compound, symmetry, case, method, remark, highest Γ-point phonon frequency [1/cm], measured
SiGe, R-3m, +3% uniaxial strain along [11-20], GGA-PBE, without LO-TO splitting, 460, "Si0.5Ge0.5 (diamond-type random alloy, Fd-3m): highest zone-centre phonon = 490 cm⁻¹ (film, 300 K, Raman scattering)"
TiTaCo6, "P4/mmm, No. 123", -, PET-OMat-S (machine-learned potential), without LO-TO splitting, 272, -